DFT results

compound	space group	system	functional	remark	result	expt.
BaRu2Sb2	I4/mmm	-	r2SCAN meta-GGA	-	crystal density 7.86 g/cm^3; E$_{hull}$ (compound itself excluded from the hull) 46 meV atom⁻¹; cohesive energy of the solid 4.47 eV atom⁻¹; total DOS at the Fermi energy 0.32 per eV per atom	-
B2 HfPt	-	-	DFT (PBE)	-	E$_f$ -0.95 eV atom⁻¹	HfPt (Cmcm): formation enthalpy = -226 kJ/mol, or -1.171 eV/atom (experimental value quoted from Gachon et al.)
K$_3$VO$_4$	I-42m	treated as non-magnetic	DFT (PBE)	-	E$_f$ -2.14 eV atom⁻¹	-
WBO$_3$	R-3c	-	r2SCAN meta-GGA	-	maximum local magnetic moment 1.48 μ_B; saturation magnetization 0.00 T; FM stabilisation energy against the most favourable competing order -49 meV per magnetic atom	-
ordered Mg$_{0.8}$Cd$_{0.2}$S	R-3m	-	HSE06, on the structure from r2SCAN+rVV10, of the electrons alone, at long wavelengths	-	n$_{HSE06}$ 2.314; birefringence Δn calculated with HSE06 0.000	-
Li$_2$Te	P6$_3$/mmc	start: r²SCAN	G0W0 from r2SCAN	-	minimum direct band gap E$_g$ (G0W0 on r2SCAN) 4.24 eV; G₀W₀/r²SCAN gap difference E$_g$(direct) − E$_g$(fundamental) 0.51 eV	-
NbF$_5$	C2/c	-	r2SCAN meta-GGA	-	crystal density 3.69 g/cm^3; E$_{hull}$ (compound itself excluded from the hull) -638 meV atom⁻¹; cohesive energy of the solid 5.14 eV atom⁻¹	NbF5 (monoclinic, C2/m): density = 3.54 g/cm³ (calculated from X-ray cell)
Mn$_{12}$F$_{23}$	Imm2	-	r2SCAN+U+rVV10	-	E$_f$ -2.85 eV atom⁻¹	-
NaMn$_2$AlO$_6$	R3	-	HSE06 hybrid DFT	-	calculated bandgap 2.85 eV	-
Mg$_3$CoO$_4$	R-3m	-	r2SCAN+U	the magnetic order is undecided	maximum local magnetic moment 2.62 μ_B; saturation magnetization 0.47 T; FM stabilisation energy against the most favourable competing order 0.0 meV per magnetic atom	-
CsHgClF2	I4/mcm	-	r2SCAN meta-GGA	-	calculated bandgap 1.19 eV	-
NaSn$_2$As$_2$	R-3m	-	rev-vdW-DF2	-	crystal density 5.20 g/cm^3; E$_{hull}$ (compound itself excluded from the hull) -30 meV atom⁻¹; total DOS at the Fermi energy 0.34 per eV per atom	-
chalcopyrite CuInSe$_2$	-	-	HSE06 hybrid DFT	-	calculated E$_g$ (direct) 0.78 eV	band gap = 0.99 eV (chalcopyrite)
Na$_2$Cd$_4$S$_5$	P3m1	-	r2SCANh	-	net magnetization 0.00 Bohr magnetons per atom	-
KI	I4$_1$/amd	-	DFT (PBE)	-	net magnetization 0.00 Bohr magnetons per atom	-
BiSeBr	Pnma	-	HSE06 hybrid DFT	-	calculated bandgap 2.33 eV	optical gap = 1.5 eV (light polarised E parallel to c)
Y$_5$Pb$_3$	P6$_3$/mcm	-	r2SCAN meta-GGA	-	E$_f$ -0.74 eV atom⁻¹	formation enthalpy = -519 kJ/mol (give or take 0.037, by direct synthesis calorimetry)
Mg$_2$ZnP$_2$	P3m1	-	LAK	-	crystal density 2.97 g/cm^3	-
CeRhSi$_2$	Cmcm	-	r2SCAN meta-GGA	-	E$_f$ -0.97 eV atom⁻¹	-
Na2CuTe2	Cmce	-	r2SCAN+rVV10	-	crystal density 4.85 g/cm^3; E$_{hull}$ (compound itself excluded from the hull) 53 meV atom⁻¹; cohesive energy of the solid 2.93 eV atom⁻¹	-
Mg6RuO8	Fm-3m	-	r2SCAN meta-GGA	-	E$_f$ -2.58 eV atom⁻¹	-
Na3Li(SO4)2	C2	-	DFT (PBEsol)	-	calculated bandgap 5.21 eV	-
Sr$_2$FeH$_6$	Fm-3m	-	DFT (PBE)	-	calculated bandgap 1.27 eV	-
ThUF$_9$	P422	-	r2SCAN meta-GGA	-	calculated bandgap 0.79 eV	-
K$_2$NaOsO$_6$	Fmm2	-	HSE06 hybrid DFT	-	maximum local magnetic moment 0.82 μ_B; saturation magnetization 0.00 T; FM stabilisation energy against the most favourable competing order 0.0 meV per magnetic atom	-
Ni2SmGe2	I4/mmm	-	DFT (PBE)	-	crystal density 8.21 g/cm^3; total DOS at the Fermi energy 0.69 per eV per atom	-
PmHg$_6$Zn	Fm-3m	-	r2SCAN meta-GGA	-	E$_f$ -0.09 eV atom⁻¹	-
Zn$_5$(ClO$_4$)(NO$_3$)$_9$	P1	-	HSE06 hybrid DFT	-	calculated E$_g$ (direct) 4.46 eV	-
LiV$_3$O$_4$	P2$_1$	-	r2SCAN+U	-	net magnetization 0.00 Bohr magnetons per atom	-
Zr3Ni4Sb4	I-42m	-	HSE06 hybrid DFT	-	calculated E$_g$ (direct) 1.33 eV	-
spinel FeCr$_2$S$_4$	Fd-3m	-	r2SCAN meta-GGA	-	V/N 17.6 A^3/atom	volume = 17.83 Å³/atom (diffraction)
SrMgTiO4	P2/c	-	r2SCAN meta-GGA	-	calculated E$_g$ (direct) 3.98 eV	-